| Compound | Symmetry | Theory | Result | expt. |
|---|---|---|---|---|
| hexagonal Hf₂SiC | P6₃/mmc, #194 | r2SCAN, harmonic | min. optical phonon freq. at Γ (DFT-r2SCAN, neg. if imag.) 64 1/cm; highest Γ-point phonon frequency without LO-TO splitting (r2SCAN) 579 1/cm; softest cell-doubling zone-boundary phonon in r2SCAN (imaginary frequencies given as negative) 42 1/cm; r2SCAN imaginary soft-mode frequency (most negative value, 0 if none) 0 1/cm; maximum phonon wavenumber at the r2SCAN level 633 1/cm; average phonon frequency ⟨ω⟩ calculated with r2SCAN 278 1/cm | - |
| monoclinic Sr₈Ca₁₅ZnSb₁₆ | Cm, #8 | r2SCAN, harmonic | min. optical phonon freq. at Γ (DFT-r2SCAN, neg. if imag.) 40 1/cm; highest Γ-point phonon frequency without LO-TO splitting (r2SCAN) 219 1/cm; r2SCAN imaginary soft-mode frequency (most negative value, 0 if none) 0 1/cm; maximum phonon wavenumber at the r2SCAN level 221 1/cm; average phonon frequency ⟨ω⟩ calculated with r2SCAN 120 1/cm; upper bound over lower bound of the lowest forbidden phonon frequency range (DFT-r2SCAN, 1 if there is none) 1 | - |
| tetragonal Sr₂Nb₅O₉ | P4/mmm, #123 | r2SCAN, harmonic | min. optical phonon freq. at Γ (DFT-r2SCAN, neg. if imag.) 67 1/cm; highest Γ-point phonon frequency without LO-TO splitting (r2SCAN) 703 1/cm; softest cell-doubling zone-boundary phonon in r2SCAN (imaginary frequencies given as negative) -32 1/cm; r2SCAN imaginary soft-mode frequency (most negative value, 0 if none) -32 1/cm; maximum phonon wavenumber at the r2SCAN level 745 1/cm | - |
| rhombohedral Ta₂Al₄C₅ | R-3m, #166 | r2SCAN, harmonic | min. optical phonon freq. at Γ (DFT-r2SCAN, neg. if imag.) 104 1/cm; highest Γ-point phonon frequency without LO-TO splitting (r2SCAN) 843 1/cm; softest cell-doubling zone-boundary phonon in r2SCAN (imaginary frequencies given as negative) 42 1/cm; r2SCAN imaginary soft-mode frequency (most negative value, 0 if none) 0 1/cm; maximum phonon wavenumber at the r2SCAN level 849 1/cm; average phonon frequency ⟨ω⟩ calculated with r2SCAN 443 1/cm | - |
| Pb3TiO5 | P21/m | r2SCAN+rVV10, harmonic | min. optical phonon freq. at Γ (DFT-r2SCAN, neg. if imag.) 39 1/cm; highest Γ-point phonon frequency without LO-TO splitting (r2SCAN) 759 1/cm; softest cell-doubling zone-boundary phonon in r2SCAN (imaginary frequencies given as negative) 21 1/cm; r2SCAN imaginary soft-mode frequency (most negative value, 0 if none) 0 1/cm; maximum phonon wavenumber at the r2SCAN level 845 1/cm; average phonon frequency ⟨ω⟩ calculated with r2SCAN 274 1/cm | - |
| orthorhombic Li₂HfSe₂S | Immm, #71 | r2SCAN+rVV10, harmonic | min. optical phonon freq. at Γ (DFT-r2SCAN, neg. if imag.) -10 1/cm; highest Γ-point phonon frequency without LO-TO splitting (r2SCAN) 356 1/cm; softest cell-doubling zone-boundary phonon in r2SCAN (imaginary frequencies given as negative) -13 1/cm; r2SCAN imaginary soft-mode frequency (most negative value, 0 if none) -13 1/cm; maximum phonon wavenumber at the r2SCAN level 429 1/cm | - |
| tetragonal RbZn₄P₃ | P4/mmm, #123 | r2SCAN, harmonic | min. optical phonon freq. at Γ (DFT-r2SCAN, neg. if imag.) 55 1/cm; highest Γ-point phonon frequency without LO-TO splitting (r2SCAN) 320 1/cm; softest cell-doubling zone-boundary phonon in r2SCAN (imaginary frequencies given as negative) 25 1/cm; r2SCAN imaginary soft-mode frequency (most negative value, 0 if none) 0 1/cm; maximum phonon wavenumber at the r2SCAN level 326 1/cm; average phonon frequency ⟨ω⟩ calculated with r2SCAN 164 1/cm | - |
| pyrochlore Y₂Mn₂O₇ | - | harmonic phonons (r2SCAN, with PBEsol+U's Born charges) | min. optical phonon freq. at Γ (DFT-r2SCAN, neg. if imag.) 70 1/cm; highest Γ-point phonon frequency without LO-TO splitting (r2SCAN) 712 1/cm; softest cell-doubling zone-boundary phonon in r2SCAN (imaginary frequencies given as negative) 72 1/cm; r2SCAN imaginary soft-mode frequency (most negative value, 0 if none) 0 1/cm; maximum phonon wavenumber at the r2SCAN level 741 1/cm; average phonon frequency ⟨ω⟩ calculated with r2SCAN 381 1/cm | highest zone-centre phonon = 591 cm⁻¹ (powder, Raman) |
| hexagonal NdPt₃Al₂ | P6/mmm, #191 | r2SCAN, harmonic | min. optical phonon freq. at Γ (DFT-r2SCAN, neg. if imag.) -22 1/cm; highest Γ-point phonon frequency without LO-TO splitting (r2SCAN) 383 1/cm; softest cell-doubling zone-boundary phonon in r2SCAN (imaginary frequencies given as negative) 17 1/cm; r2SCAN imaginary soft-mode frequency (most negative value, 0 if none) -22 1/cm; maximum phonon wavenumber at the r2SCAN level 425 1/cm | - |
| Ti7Rh | Im-3m | r2SCAN, harmonic | min. optical phonon freq. at Γ (DFT-r2SCAN, neg. if imag.) 34 1/cm; highest Γ-point phonon frequency without LO-TO splitting (r2SCAN) 264 1/cm; softest cell-doubling zone-boundary phonon in r2SCAN (imaginary frequencies given as negative) 64 1/cm; r2SCAN imaginary soft-mode frequency (most negative value, 0 if none) 0 1/cm; maximum phonon wavenumber at the r2SCAN level 264 1/cm; average phonon frequency ⟨ω⟩ calculated with r2SCAN 163 1/cm | - |
| Hf4BN3 | Pm-3m | r2SCAN+rVV10, harmonic | min. optical phonon freq. at Γ (DFT-r2SCAN, neg. if imag.) 150 1/cm; highest Γ-point phonon frequency without LO-TO splitting (r2SCAN) 627 1/cm; softest cell-doubling zone-boundary phonon in r2SCAN (imaginary frequencies given as negative) 83 1/cm; r2SCAN imaginary soft-mode frequency (most negative value, 0 if none) 0 1/cm; maximum phonon wavenumber at the r2SCAN level 702 1/cm; average phonon frequency ⟨ω⟩ calculated with r2SCAN 336 1/cm | - |
| orthorhombic Ni₂Se | Cmcm, #63 | r2SCAN+rVV10, harmonic | min. optical phonon freq. at Γ (DFT-r2SCAN, neg. if imag.) 102 1/cm; highest Γ-point phonon frequency without LO-TO splitting (r2SCAN) 303 1/cm; softest cell-doubling zone-boundary phonon in r2SCAN (imaginary frequencies given as negative) 25 1/cm; r2SCAN imaginary soft-mode frequency (most negative value, 0 if none) 0 1/cm; maximum phonon wavenumber at the r2SCAN level 330 1/cm; average phonon frequency ⟨ω⟩ calculated with r2SCAN 190 1/cm | - |
| Mg3TeO6 | R3 | r2SCAN, harmonic | min. optical phonon freq. at Γ (DFT-r2SCAN, neg. if imag.) 224 1/cm; highest Γ-point phonon frequency without LO-TO splitting (r2SCAN) 719 1/cm; softest cell-doubling zone-boundary phonon in r2SCAN (imaginary frequencies given as negative) 116 1/cm; r2SCAN imaginary soft-mode frequency (most negative value, 0 if none) 0 1/cm; maximum phonon wavenumber at the r2SCAN level 771 1/cm; average phonon frequency ⟨ω⟩ calculated with r2SCAN 411 1/cm | - |
| orthorhombic Zn₂VN₃ | Cmc2₁, #36 | r2SCAN, harmonic | min. optical phonon freq. at Γ (DFT-r2SCAN, neg. if imag.) 113 1/cm; highest Γ-point phonon frequency without LO-TO splitting (r2SCAN) 835 1/cm; softest cell-doubling zone-boundary phonon in r2SCAN (imaginary frequencies given as negative) 87 1/cm; r2SCAN imaginary soft-mode frequency (most negative value, 0 if none) 0 1/cm; maximum phonon wavenumber at the r2SCAN level 872 1/cm; average phonon frequency ⟨ω⟩ calculated with r2SCAN 386 1/cm | - |
| hexagonal Lu₅Si₃C | P6₃/mcm, #193 | r2SCAN, harmonic | min. optical phonon freq. at Γ (DFT-r2SCAN, neg. if imag.) -44 1/cm; highest Γ-point phonon frequency without LO-TO splitting (r2SCAN) 613 1/cm; softest cell-doubling zone-boundary phonon in r2SCAN (imaginary frequencies given as negative) -38 1/cm; r2SCAN imaginary soft-mode frequency (most negative value, 0 if none) -44 1/cm; maximum phonon wavenumber at the r2SCAN level 613 1/cm | - |
| pyrochlore Sc₂Ge₂O₇ | - | r2SCAN, harmonic | min. optical phonon freq. at Γ (DFT-r2SCAN, neg. if imag.) -23 1/cm; highest Γ-point phonon frequency without LO-TO splitting (r2SCAN) 841 1/cm; softest cell-doubling zone-boundary phonon in r2SCAN (imaginary frequencies given as negative) -22 1/cm; r2SCAN imaginary soft-mode frequency (most negative value, 0 if none) -23 1/cm; maximum phonon wavenumber at the r2SCAN level 871 1/cm | - |
| orthorhombic Sc₂Mo₃O₁₂ | Pbcn, #60 | r2SCAN, harmonic | min. optical phonon freq. at Γ (DFT-r2SCAN, neg. if imag.) 26 1/cm; highest Γ-point phonon frequency without LO-TO splitting (r2SCAN) 1007 1/cm; softest cell-doubling zone-boundary phonon in r2SCAN (imaginary frequencies given as negative) 18 1/cm; r2SCAN imaginary soft-mode frequency (most negative value, 0 if none) 0 1/cm; maximum phonon wavenumber at the r2SCAN level 1008 1/cm; average phonon frequency ⟨ω⟩ calculated with r2SCAN 385 1/cm | - |
| hexagonal AuCd₃ | P6₃cm, #185 | r2SCAN+rVV10, harmonic | min. optical phonon freq. at Γ (DFT-r2SCAN, neg. if imag.) -14 1/cm; highest Γ-point phonon frequency without LO-TO splitting (r2SCAN) 163 1/cm; softest cell-doubling zone-boundary phonon in r2SCAN (imaginary frequencies given as negative) -2 1/cm; r2SCAN imaginary soft-mode frequency (most negative value, 0 if none) -14 1/cm; maximum phonon wavenumber at the r2SCAN level 167 1/cm | - |
| alpha-ThSi2-type LaSi₂ | - | r2SCAN, harmonic | min. optical phonon freq. at Γ (DFT-r2SCAN, neg. if imag.) 106 1/cm; highest Γ-point phonon frequency without LO-TO splitting (r2SCAN) 420 1/cm; softest cell-doubling zone-boundary phonon in r2SCAN (imaginary frequencies given as negative) 63 1/cm; r2SCAN imaginary soft-mode frequency (most negative value, 0 if none) 0 1/cm; maximum phonon wavenumber at the r2SCAN level 421 1/cm; average phonon frequency ⟨ω⟩ calculated with r2SCAN 203 1/cm | - |
| tetragonal Ta₂V₃Si₃ | I4cm, #108 | r2SCAN, harmonic | min. optical phonon freq. at Γ (DFT-r2SCAN, neg. if imag.) 120 1/cm; highest Γ-point phonon frequency without LO-TO splitting (r2SCAN) 519 1/cm; softest cell-doubling zone-boundary phonon in r2SCAN (imaginary frequencies given as negative) 91 1/cm; r2SCAN imaginary soft-mode frequency (most negative value, 0 if none) 0 1/cm; maximum phonon wavenumber at the r2SCAN level 521 1/cm; average phonon frequency ⟨ω⟩ calculated with r2SCAN 271 1/cm | - |
| trigonal La₃Ga₅SnO₁₄ | P321, #150 | r2SCAN, harmonic | min. optical phonon freq. at Γ (DFT-r2SCAN, neg. if imag.) -21 1/cm; highest Γ-point phonon frequency without LO-TO splitting (r2SCAN) 756 1/cm; softest cell-doubling zone-boundary phonon in r2SCAN (imaginary frequencies given as negative) 50 1/cm; r2SCAN imaginary soft-mode frequency (most negative value, 0 if none) -21 1/cm; maximum phonon wavenumber at the r2SCAN level 756 1/cm | - |
| orthorhombic NbNi₂Ir | Cmcm, #63 | r2SCAN, harmonic | min. optical phonon freq. at Γ (DFT-r2SCAN, neg. if imag.) 104 1/cm; highest Γ-point phonon frequency without LO-TO splitting (r2SCAN) 251 1/cm; softest cell-doubling zone-boundary phonon in r2SCAN (imaginary frequencies given as negative) 77 1/cm; r2SCAN imaginary soft-mode frequency (most negative value, 0 if none) 0 1/cm; maximum phonon wavenumber at the r2SCAN level 255 1/cm; average phonon frequency ⟨ω⟩ calculated with r2SCAN 181 1/cm | - |
| Al2MoO6 | P42/mnm | r2SCAN, harmonic | min. optical phonon freq. at Γ (DFT-r2SCAN, neg. if imag.) 87 1/cm; highest Γ-point phonon frequency without LO-TO splitting (r2SCAN) 873 1/cm; softest cell-doubling zone-boundary phonon in r2SCAN (imaginary frequencies given as negative) 72 1/cm; r2SCAN imaginary soft-mode frequency (most negative value, 0 if none) 0 1/cm; maximum phonon wavenumber at the r2SCAN level 873 1/cm; average phonon frequency ⟨ω⟩ calculated with r2SCAN 446 1/cm | - |
| bcc SF6 | Im-3m | r2SCAN+rVV10, harmonic | min. optical phonon freq. at Γ (DFT-r2SCAN, neg. if imag.) -39 1/cm; highest Γ-point phonon frequency without LO-TO splitting (r2SCAN) 871 1/cm; softest cell-doubling zone-boundary phonon in r2SCAN (imaginary frequencies given as negative) -30 1/cm; r2SCAN imaginary soft-mode frequency (most negative value, 0 if none) -39 1/cm; maximum phonon wavenumber at the r2SCAN level 974 1/cm | - |
| La7Ag8IrO16 | R-3m | r2SCAN, harmonic | min. optical phonon freq. at Γ (DFT-r2SCAN, neg. if imag.) 6 1/cm; highest Γ-point phonon frequency without LO-TO splitting (r2SCAN) 614 1/cm; softest cell-doubling zone-boundary phonon in r2SCAN (imaginary frequencies given as negative) 15 1/cm; r2SCAN imaginary soft-mode frequency (most negative value, 0 if none) 0 1/cm; maximum phonon wavenumber at the r2SCAN level 614 1/cm; average phonon frequency ⟨ω⟩ calculated with r2SCAN 248 1/cm | - |
| rhombohedral Y₃Pd₄ | R-3, #148 | r2SCAN, harmonic | min. optical phonon freq. at Γ (DFT-r2SCAN, neg. if imag.) 47 1/cm; highest Γ-point phonon frequency without LO-TO splitting (r2SCAN) 181 1/cm; softest cell-doubling zone-boundary phonon in r2SCAN (imaginary frequencies given as negative) 34 1/cm; r2SCAN imaginary soft-mode frequency (most negative value, 0 if none) 0 1/cm; maximum phonon wavenumber at the r2SCAN level 182 1/cm; average phonon frequency ⟨ω⟩ calculated with r2SCAN 109 1/cm | - |
| tetragonal CaLa₂Bi₂ | P4/mbm, #127 | r2SCAN, harmonic | min. optical phonon freq. at Γ (DFT-r2SCAN, neg. if imag.) 55 1/cm; highest Γ-point phonon frequency without LO-TO splitting (r2SCAN) 163 1/cm; softest cell-doubling zone-boundary phonon in r2SCAN (imaginary frequencies given as negative) 38 1/cm; r2SCAN imaginary soft-mode frequency (most negative value, 0 if none) 0 1/cm; maximum phonon wavenumber at the r2SCAN level 175 1/cm; average phonon frequency ⟨ω⟩ calculated with r2SCAN 96 1/cm | - |
| Ca3Al3N5 | P-1 | r2SCAN+rVV10, harmonic | min. optical phonon freq. at Γ (DFT-r2SCAN, neg. if imag.) 90 1/cm; highest Γ-point phonon frequency without LO-TO splitting (r2SCAN) 847 1/cm; softest cell-doubling zone-boundary phonon in r2SCAN (imaginary frequencies given as negative) 77 1/cm; r2SCAN imaginary soft-mode frequency (most negative value, 0 if none) 0 1/cm; maximum phonon wavenumber at the r2SCAN level 878 1/cm; average phonon frequency ⟨ω⟩ calculated with r2SCAN 411 1/cm | - |
| trigonal Hf₆C | P-31m, #162 | r2SCAN, harmonic | min. optical phonon freq. at Γ (DFT-r2SCAN, neg. if imag.) 89 1/cm; highest Γ-point phonon frequency without LO-TO splitting (r2SCAN) 555 1/cm; softest cell-doubling zone-boundary phonon in r2SCAN (imaginary frequencies given as negative) 63 1/cm; r2SCAN imaginary soft-mode frequency (most negative value, 0 if none) 0 1/cm; maximum phonon wavenumber at the r2SCAN level 557 1/cm; average phonon frequency ⟨ω⟩ calculated with r2SCAN 176 1/cm | - |
| Cs3ScSe3 | C2/m | r2SCAN, harmonic | min. optical phonon freq. at Γ (DFT-r2SCAN, neg. if imag.) 27 1/cm; highest Γ-point phonon frequency without LO-TO splitting (r2SCAN) 318 1/cm; softest cell-doubling zone-boundary phonon in r2SCAN (imaginary frequencies given as negative) 12 1/cm; r2SCAN imaginary soft-mode frequency (most negative value, 0 if none) 0 1/cm; maximum phonon wavenumber at the r2SCAN level 325 1/cm; average phonon frequency ⟨ω⟩ calculated with r2SCAN 101 1/cm | - |
| tetragonal Mg₂Ag₃ | I4/mmm, #139 | r2SCAN+rVV10, harmonic | min. optical phonon freq. at Γ (DFT-r2SCAN, neg. if imag.) 88 1/cm; highest Γ-point phonon frequency without LO-TO splitting (r2SCAN) 249 1/cm; softest cell-doubling zone-boundary phonon in r2SCAN (imaginary frequencies given as negative) 7 1/cm; r2SCAN imaginary soft-mode frequency (most negative value, 0 if none) 0 1/cm; maximum phonon wavenumber at the r2SCAN level 254 1/cm; average phonon frequency ⟨ω⟩ calculated with r2SCAN 144 1/cm | - |
| RbHf2N3 | I4/mmm | r2SCAN, harmonic | min. optical phonon freq. at Γ (DFT-r2SCAN, neg. if imag.) 120 1/cm; highest Γ-point phonon frequency without LO-TO splitting (r2SCAN) 795 1/cm; softest cell-doubling zone-boundary phonon in r2SCAN (imaginary frequencies given as negative) 66 1/cm; r2SCAN imaginary soft-mode frequency (most negative value, 0 if none) 0 1/cm; maximum phonon wavenumber at the r2SCAN level 934 1/cm; average phonon frequency ⟨ω⟩ calculated with r2SCAN 319 1/cm | - |